NiCuAl2 (110) (P4/mmm, #123), 6.2 Å thick layer by PBEsol => workfunction 4.71 eV
LaLuO3 (lanthanum lutetium oxide) (P21/m, #11), (010) face, 7.5 Å thick layer by HSE06@PBE (remark: doubtful: the cells may differ in a second way, such as a distortion that only some of them made, so their differences needn't come from the stated change) => theoretical band-gap energy 4.49 eV [experiment: LaLuO3 (Pnma): optical gap 5.6 eV (at an unstated temperature, on a single crystal)]